Computed values

Hf₂MgN (Cmcm, #63) was studied in HSE06, where its volume equals 16.8 Å³ per atom. Ca₈CoPt (Fm3̄m, #225) was studied in MACE-MPA-0 (machine-learned potential), where its volume equals 35.6 Å³ per atom. TiMoGe (P4/nmm) was studied in r2SCAN, where its volume equals 15.4 Å³ per atom. Y₂ScCu₃O₆ (C2/m, #12) was studied in MACE-MPA-0 (machine-learned potential), where its volume equals 14.9 Å³ per atom. Sc₂GaN₃ (P3m1, #156) was studied in LDA, where its volume equals 13.0 Å³ per atom. LiBa₂TiO₆ (Fm3̄m, #225) was studied in PBEsol, where its volume equals 13.1 Å³ per atom. Within r2SCAN, Pd₃Mg (R3̄m, #166) is found to have a volume of 15.2 Å³ per atom. Within PET-OMat-S (machine-learned potential), ZnZrO₃ (R3̄, #148) is found to have a volume of 12.0 Å³ per atom. Within PBEsol, AlB₂P₃ (P3m1, #156) (at 5 GPa) is found to have a volume of 13.6 Å³ per atom. Within non-SCC DFTB (tight binding), SiO₂ (C222₁, #20) (at 4 GPa) is found to have a volume of 11.8 Å³ per atom. As measured, SiO2 (C2221) at ambient pressure has a volume of 15.08 Å³/atom (diffraction). Within SevenNet-0+D3(BJ) (machine-learned potential), CsYS₂ (R3̄m, #166) is found to have a volume of 28.5 Å³ per atom. Within PBEsol0, Sr₄SnS₅ (R3̄m, #166) is found to have a volume of 26.2 Å³ per atom. hexagonal-diamond Ge (P63/mmc) was studied in r2SCAN, where its volume equals 22.8 Å³ per atom. In the lab, Ge (Fd-3m) shows a volume of 22.63 Å³/atom (diffraction). Rb₂NiF₆ (Fm3̄m, #225) was studied in r2SCAN, where its volume equals 16.4 Å³ per atom. Measurements on it find a volume of 16.83 Å³/atom (diffraction). Within HSE06, MnO (F4̄3m, #216) is found to have a volume of 13.7 Å³ per atom. Experiment gives MnO (Fm-3m) a volume of 10.98 Å³/atom (diffraction). Within r2SCAN, Al (Cmcm, #63) is found to have a volume of 17.3 Å³ per atom. In the lab, Al (Fm-3m) shows a volume of 16.60 Å³/atom (diffraction). Ba2Tl2O5 (Ima2) (+1.2% biaxial strain in the (001) plane) was studied in PET-MAD-S 1.6 (machine-learned potential), where its volume equals 18.5 Å³ per atom. Experiment gives unstrained Ba2Tl2O5 (Pnma) a volume of 18.17 Å³/atom (diffraction). YCo₄Sn (Cmmm, #65) was studied in HSEsol, where its volume equals 15.9 Å³ per atom. Y₆SbO₁₂ (R3̄, #148) was studied in SG4, where its volume equals 13.4 Å³ per atom. Cd2Zn2S3Se (R3m) was studied in LDA, where its volume equals 22.1 Å³ per atom. Within PBEsol, K₂Ag₂SeTe (P6̄m2, #187) is found to have a volume of 28.8 Å³ per atom. Within SCAN+rVV10, Al₅P₃Se₃ (Pmm2, #25) is found to have a volume of 22.2 Å³ per atom. Within HSE06, LiZnPO4 (I-4) is found to have a volume of 12.0 Å³ per atom. Experimentally, LiZnPO4 (Cc) has a volume of 12.02 Å³/atom (diffraction). Cr2Tl (I4/mmm) was studied in optB86b-vdW, where its volume equals 14.9 Å³ per atom. ordered In₂Se₁.₅S₁.₅ (Cm, #8) was studied in r2SCAN+D3(BJ)-ATM, where its volume equals 24.7 Å³ per atom. Within PBEsol, LaCd (Cmcm, #63) is found to have a volume of 28.2 Å³ per atom. Measurements on LaCd (Pm-3m) find a volume of 29.66 Å³/atom (diffraction). Within PBEsol, YLuO₃ (Pnma, #62) is found to have a volume of 13.3 Å³ per atom. BaGa₂Se₂Te₂ (Cccm, #66) was studied in PBEsol, where its volume equals 31.4 Å³ per atom. ordered Hf₀.₅Ti₀.₅Si (Pmn2₁, #31) was studied in r2SCAN, where its volume equals 15.8 Å³ per atom. NaAg₅Po₂F₂ (I4/mmm, #139) was studied in LDA, where its volume equals 19.0 Å³ per atom. BiSeO (I4/mmm, #139) was studied in PBEsol, where its volume equals 20.2 Å³ per atom. HfIn₅Pt₄ (C2/m, #12) was studied in r2SCAN, where its volume equals 20.2 Å³ per atom.